First-principles data

Crystal  Symmetry  System  Functional  Remark  Result  experiment
AlB2N2P  P3m1  -  r²SCAN+D3(BJ)-ATM  -  E_form -0.57 eV atom⁻¹  -
palladium monogermanide  P2_13  15 GPa  r²SCAN  -  density of electronic states g(E) within roughly 0.2 eV on either side of the Fermi level 0.277 states/eV per atom  -
Zn3Mg3S2Te3Se  Cm  -2% axial strain in the [010] direction  r²SCAN  without LO-TO splitting  highest phonon wavenumber at q = 0 (without LO–TO splitting) 336 cm^-1  -
SnCdSSe  P-6m2  -  PET-MAD-S 1.6 (machine-learned potential)  -  E_form -0.50 eV atom⁻¹  -
ZrMo3S6Te2  P3m1  -  rVV10  -  density of electronic states g(E) within roughly 0.4 eV on either side of the Fermi level 0.239 states/eV per atom; VRH shear modulus G 24.24 GPa; VRH Young's modulus 62.59 GPa; C11 147.6 GPa; C12 52.32 GPa; C13 13.92 GPa  -
CaTaNO2  P4mm  -  MS0  doubtful  conduction-band effective mass 0.61 mₑ  -
Mg2TeO5  Cmcm  -  HSEsol  -  calculated bandgap energy 4.41 eV  -
LaSF  P-6m2  -  LDA  -  volume 18.7 Å3/atom  LaSF (P4/nmm): volume = 18.96 Å³/atom (diffraction)
1T-tantalum(IV) selenide  P-3m1  +0.8% axial strain in the [11-20] direction  BEEF-vdW  without LO-TO splitting  highest phonon wavenumber at q = 0 (without LO–TO splitting) 256 cm^-1  -
β-GaS  P63/mmc  -  HSE06+D3(BJ)  -  calculated bandgap energy 2.42 eV  band gap = 2.5 eV
Cr2Fe3CoGa2C2  Fmmm  -  PBEsol  -  incompressibility 225 GPa  -
Al2AsBi  I-42d  -  PBEsol  -  lowest optical phonon frequency at Γ (imaginary shown as negative) 52.49 cm^-1; orientation-averaged phonon thermal conductivity at room temperature 13.90 W/(m K); phonon thermal conductivity κph in the plane normal to c at room temperature 14.57 W/(m K); lattice thermal conductivity in the c direction at room temperature 12.57 W/(m K); mean phonon thermal conductivity κph at room temperature, excluding phonon-isotope scattering 13.90 W/(m K)  -
In2TaF8  C2/m  -  rVV10  -  volume 16.4 Å3/atom  -
V2CuLiMg2O8  Amm2  -  PET-MAD-S 1.6 (machine-learned potential)  -  VRH shear modulus G 57.70 GPa; VRH Young's modulus 147.9 GPa; maximum zone-centre vibrational frequency of the computational cell 871.7 cm^-1; mixing energy relative to MgCuVO4 and MgLiVO4 in the Cmcm structure -0.443 meV per atom; Poisson's ratio νH in the Hill approximation 0.281; polycrystalline longitudinal sound velocity 7.050 km s⁻¹  -
Zr4Ti2N3  Cm  -  HSE06  doubtful: it includes the strain energy of another functional's geometry  E_form -1.26 eV atom⁻¹  -
Na2SrSiSSe3  Cm  -  HSE06  -  calculated lowest direct bandgap 3.314 eV; orientationally averaged effective hole mass (harmonic average) 0.815 mₑ  -
CsAuF5  C2/m  -  HSE06  -  E_form -1.59 eV atom⁻¹  -
AgCuB2Se4  P-1  -  r²SCAN  -  average distance between Ag and its 4 nearest neighbours 2.749 Å  -
LaAuAl5  P4/mmm  -  vdW-DF  -  E_form -0.35 eV atom⁻¹  -
Au2In2BiSb  P-4m2  +3% biaxial strain in the (001) plane  HSE06  -  volume 26.3 Å3/atom  -
MoCa2O5  C2  -  HSEsol  -  calculated lowest direct bandgap 4.633 eV; VRH shear modulus G 32.64 GPa; VRH Young's modulus 86.67 GPa; Poisson's ratio νH in the Hill approximation 0.328; polycrystalline longitudinal sound velocity 5.921 km s⁻¹; vt (polycrystal) 2.998 km s⁻¹  -
SnInZnBa  R3m  -  r²SCAN  -  (ρλ)_ab 24.22 10⁻¹⁶ Ω m²; product of resistivity and electron mean free path along the c direction 27.83 10⁻¹⁶ Ω m²  -
ZrAl2O5  Cmcm  -  r²SCAN  -  crystallographic density Dx 4.193 g/cm3; mean nearest-neighbour distance 1.883 Å; unit-cell parameter a 3.633 Å; unit-cell edge length b 9.535 Å; unit cell dimension c 10.30 Å; average distance between Zr and its 6 nearest neighbours 2.098 Å  -
Sc2Cu2SO3  Cm  -  PBEsol  -  orientationally averaged effective hole mass (harmonic average) 0.887 mₑ; VRH shear modulus G 36.56 GPa; VRH Young's modulus 97.93 GPa; Poisson's ratio νH in the Hill approximation 0.339; polycrystalline longitudinal sound velocity 5.666 km s⁻¹  -